DFT results

Q: What does PBEsol give for Au3Mn2Ni3 [P-4m2, tetragonal] (using the Mn2Pd3Ni3 cell parameters)?
A: The net moment is 1.15 μB per atom.

Task: estimate the LDA result for Cs2FeGaS4 [C2, monoclinic] (biaxially strained by +3% in the (001) plane, cell otherwise fixed).
Answer: net moment 0.00 μB per atom

Task: estimate the PBE result for CHf3N3V [Amm2, orthorhombic] (+3% [010]/[001] shear strain).
Answer: net moment 0.12 μB per atom

Q: What does r²SCAN give for F6FeNiRb [C2/c, monoclinic]?
A: The net moment is 0.00 μB per atom.

Task: estimate the PBEsol result for SrMnPb2 [P4/nmm].
Answer: net moment 0.00 μB per atom

Q: What does PBE give for CoFe2Mn [C2/m, monoclinic]?
A: The net moment is 2.06 μB per atom.

Task: estimate the LDA result for Ag3As4Eu4In [P-6m2, hexagonal].
Answer: net moment 2.29 μB per atom

Task: estimate the r²SCAN result for Ni5O8Re [Cm, monoclinic].
Answer: net moment 0.07 μB per atom

Task: estimate the PBEsol result for MnFe [P4/nmm] (-1.5% biaxial strain in the (001) plane).
Answer: net moment 1.46 μB per atom

Q: What does PBEsol give for Fe6CoPt [P4/mmm] (+1% biaxial strain in the (001) plane)?
A: The net moment is 2.27 μB per atom.

Q: What does PBE+U give for Al3Fe14Gd2 [R-3m, rhombohedral]?
A: The net moment is 0.74 μB per atom.

Task: estimate the PBEsol result for Ba2FeNbO6 [P4/mmm, tetragonal].
Answer: net moment 0.39 μB per atom

Q: What does r²SCAN give for ReS2Se2V [P-6m2, hexagonal] (remark: doubtful: the cells may be in different spin or electronic states, so their differences needn't come from the stated change)?
A: The net moment is 0.25 μB per atom.

Q: What does PBEsol give for AlCMn3 [Pm-3m, cubic] (moments aligned ferromagnetically)?
A: The net moment is 0.77 μB per atom.
Measurements on AlCMn3 (Pm-3m) find a saturation moment per atom of 0.726 μB (powder, 77 K, Faraday balance).

Q: What does PBE give for Fe3Li8Pt3Si2 [R32, rhombohedral]?
A: The net moment is 0.41 μB per atom.

Q: What does PBE give for CrSSeZn [Cm, monoclinic] (remark: not the ground state)?
A: The net moment is 0.00 μB per atom.

Q: What does PBE give for AsBaNi2P [P4mm, tetragonal] (uniaxial [110] strain of +1.6%)?
A: The net moment is 0.08 μB per atom.

Task: estimate the r²SCAN result for Al2O6TiY [I-42m, tetragonal].
Answer: net moment 0.10 μB per atom

Task: estimate the r²SCAN result for CoNi3B2 [Fmm2].
Answer: net moment 0.26 μB per atom

Q: What does PBE give for Co2Ge3Sc3 [Cmcm, orthorhombic]?
A: The net moment is 0.00 μB per atom.

Task: estimate the PBE result for MgMnSeTe [Pm, monoclinic] (uniaxial [001] strain of +2%).
Answer: net moment 0.00 μB per atom

Q: What does PBEsol give for Mo4AlS8 [F-43m] (+1.5% biaxial strain in the (001) plane)?
A: The net moment is 0.04 μB per atom.

Task: estimate the rev-vdW-DF2 result for FeCo3 [P4/mmm] (+2% biaxial strain in the (001) plane).
Answer: net moment 1.81 μB per atom

Task: estimate the LAK result for AlFeLa2O6 [I4/m, tetragonal].
Answer: net moment 0.50 μB per atom